Simulation summary

ZnSe, (111)-plane biaxial strain: +2%; PBEsol; atomic volume: 22.9 A^3/atom [expt.: unstrained ZnSe (F-43m): volume = 22.55 Å³/atom (diffraction)]
GaSb; PBEsol on HSE06 bands + SOC; isotropically averaged electron mobility μ_e at room temperature: 36250 cm²/(V s); 300 K hole mobility μ_p, avg. over crystal directions: 922.6 cm²/(V s) [expt.: electron mobility = 5000 cm²/(V s) (cubic, 300 K), hole mobility = 0.085 m²/(V s) (zinc blende, 298 K)]
cubic NaCaF3; HSE06; theoretical E_g: 7.07 eV
rock-salt RbH; HSE06@PBE; theoretical min. direct gap: 3.823 eV [expt.: optical gap = 4.91 eV (at an unstated temperature, by optical transmission)]